compound	symmetry	system	method	remark	result	lab value
Al₄TeSe₂S	P3m1, No. 156	substitutional As impurity at the Se site (AsSe) (site 2 of 2), on 1 of 8 sublattice sites	PBE+D3(BJ)	doubtful	net spin moment of the cell 0.182 μB; largest spin moment on one atom 0.021 μB	-
α-silver aluminum oxide (112̄0) surface	-	8.7 Å thick layer	HSE06@PBE	-	computed band gap 2.67 eV	bulk AgAlO2 (R-3m): optical gap = 3.6 eV (powder, diffuse reflectance)
B4PN3	Cm	-	DFT-LDA	-	Vickers hardness (empirical estimate) 40.27 GPa; longitudinal speed of sound in a polycrystal 13.87 km/s; transverse speed of sound in a polycrystal 8.866 km/s; elastic Debye temperature 1508 K	-
Zn₂CrTe₃	Imm2, No. 44	-	revPBE	-	net moment 0.67 μB per atom	-
SiGe	Imm2	(010) surface, 17.8 Å film, hydrogen-capped	HSE03	-	ionization potential 4.75 eV	-
GeSb₂Te₄ (GST124)	R3̄m, No. 166	substitutional Si impurity at the Sb site (SiSb), on 1 of 8 sublattice sites	GGA-PBEsol	-	density of states within about 0.4 eV of the Fermi level 0.413 states/eV per atom	-
SnPbS₂	P1̄, No. 2	-	GGA-PBEsol	-	lattice constant a 4.115 Å; lattice constant b 7.121 Å; lattice constant c 7.137 Å	-
MoSBr (001) surface	F4̄3m, No. 216	10.1 Å thick layer	GGA-PBE	-	electron affinity 4.28 eV	-
Rb2SnF6	P-3m1	-	HSE06@PBE	-	computed band gap 7.59 eV	-
ScGaO3	R3c	Cd substituting for Ga, 1 in 8	GGA-PBE	-	lattice constant a 5.270 Å; lattice constant c 14.18 Å; mean distance from the doped site to its 6 nearest neighbours 2.289 Å; change in volume per atom 3.166 %	-
Ti2CN	P4/mmm	Nb substituting for Ti (next to 2 C and 4 N), 1 in 16	GGA-PBE	-	substitution energy 1.11 eV	-
body-centered cubic tungsten	-	substitutional Nb dopant (NbW), dopant: Nb, 12.5%	GGA-PBEsol	-	lattice constant a 3.167 Å; mean distance from the doped site to its 8 nearest neighbours 2.743 Å; change in volume per atom 1.133 %	-
HfSSe	R3m, No. 160	2D sheet, 2-layer-thick film	PBE+D3(BJ)	doubtful	ionization potential 6.43 eV	-
Sc₂Ge₂Se₅	P3̄m1, No. 164	2D sheet, 1-layer	HSE06 hybrid DFT	-	computed band gap 1.42 eV	-
HfTa₂ZrN₂	P4mm, No. 99	neutral Ta antisite on the Hf site (TaHf), 24-site supercell	r2SCAN meta-GGA	-	density of states within about 0.4 eV of the Fermi level 0.492 states/eV per atom	-
cubic indium(III) nitride	-	-	r2SCAN meta-GGA	-	shear modulus (Hill average) 54.53 GPa; Young's modulus (Hill average) 144.8 GPa; elastic constant C11 178.1 GPa; elastic constant C12 120.5 GPa; elastic constant C44 83.48 GPa; Poisson's ratio (Hill average) 0.327	-
SnPbTe₂	P4/mmm, No. 123	substitutional Bi impurity at the Te site (BiTe) (next to 2 Pb and 4 Sn), on 1 of 16 sublattice sites	GGA-PBEsol	-	substitution energy 1.13 eV	-
W₂Nb₂S₆TeSe	Pm, No. 6	-	PBE+D3(BJ)	-	density 6.881 g/cm³; mean distance to the nearest neighbour 2.453 Å; lattice constant a 5.689 Å; lattice constant b 3.290 Å; lattice constant c 12.28 Å; β of the conventional cell 90.11 °	-
KSbSe2	P2/c	(001) surface, 12.5 Å film	DFT-LDA	-	ionization potential 5.10 eV	-
Sn₂MgO₅	Cmcm, No. 63	-	SevenNet-l3i5 (machine-learned potential)	-	energy of formation -1.88 eV per atom	-
TiZrN₂	Cmmm, No. 65	neutral N vacancy defect (VN) (site 2 of 4), 32-atom supercell, referenced to the pure elements	DFT-LDA	doubtful: it includes the strain energy of another functional's geometry	defect formation energy 3.57 eV	-
BaSn	Cmcm	-	MACE-MPA-0 (machine-learned potential)	-	volume 39.6 Å³ per atom	volume = 38.53 Å³/atom (diffraction)
Al₄AsN₃	P4̄3m, No. 215	substitutional Si impurity at the N site (SiN), on 1 of 12 sublattice sites	HSE06 hybrid DFT	-	computed widest gap near the Fermi level 0.287 eV; computed gap between filled and empty levels 0.000 eV	-
Al₂CuMg (001) surface	Cmcm, No. 63	7.1 Å thick layer	PW91	doubtful: it includes the strain energy of another functional's geometry	surface energy 1.28 J/m²	-
In2PAs	Pmn21	(100) surface, 8.6 Å film	GGA-PBE	-	ionization potential 5.07 eV	-
calcite-type scandium borate	-	-	r2SCAN meta-GGA	-	volume 10.0 Å³ per atom	volume = 9.93 Å³/atom (diffraction)
MnCrSb₂	Pnnm, No. 58	-	BLYP	doubtful: the average over energy may be far from the value at the Fermi level itself, and can even change the other way	spin polarisation near the Fermi level -14.90 %	-
Cd₃Na	Fm3̄m, No. 225	neutral Cd vacancy defect (VCd) (next to 8 Cd), 32-site supercell	PBE+D4	-	density of states within about 0.4 eV of the Fermi level 0.339 states/eV per atom	-
Co₃Mn₃AsSb₂	P6̄2m, No. 189	-	DFT-LDA	-	computed band gap 0.00 eV	-
B1 table salt	-	neutral Cl vacancy defect (VCl), 32-site supercell	HSE06@PBE	-	computed widest gap near the Fermi level 4.752 eV; computed gap between filled and empty levels 0.840 eV; net spin moment of the cell 1 μB; largest spin moment on one atom 0.014 μB	undoped NaCl (Fm-3m): band gap = 8.6 eV (298 K)
Mn₂BaP₂	-	film with its surfaces parallel to the (101) planes, ≈7-Å-thick layer	GGA-PBE	-	density of states within about 0.2 eV of the Fermi level 0.798 states/eV per atom; spin polarisation near the Fermi level -51.68 %; largest spin moment on one atom 2.697 μB	-
InGaAlAs3	P3m1	(11-20) surface, 8.3 Å film	GGA-PBE	-	ionization potential 5.09 eV	-